Benchmark for NaO (P-62m)

Volume. Calculations give 12.12 Å³/atom with a learned potential, on a structure that the potential relaxed and DFT didn't, by a learned potential, on a structure that it relaxed and DFT didn't. Measurements give 12.40 Å³/atom (diffraction) and 12.48 Å³/atom (diffraction).

Formation energy. Calculations give -1.286 eV/atom with a learned potential, on a structure that the potential relaxed and DFT didn't, by a learned potential, on a structure that it relaxed and DFT didn't. Measurements give -513.2 kJ/mol for Na2O2, or -1.33 eV/atom (formation enthalpy, hexagonal, 298 K) and -510.9 kJ/mol for Na2O2, or -1.324 eV/atom (formation enthalpy, 298 K).